DFT results

According to PBE, Sn3Bi2 in Pn-3m (+3% uniaxial strain along [111]) has a volume per atom of 39.2 Å3/atom.
According to MACE-MPA-0 (machine-learned potential), cristobalite-type boron orthophosphate in #82 has a volume per atom of 11.1 Å3/atom. Measurements on it find a volume of 10.38 Å³/atom (diffraction).
At the PET-OMat-S (machine-learned potential) level, ordered In$_{0.25}$Al$_{0.75}$P$_{0.25}$As$_{0.75}$ in #6 (-1.6% [001] uniaxial strain) shows a volume per atom of 24.0 Å3/atom.
At the PBE level, Ca$_{3}$NF$_{3}$ in #221 shows a volume per atom of 15.9 Å3/atom.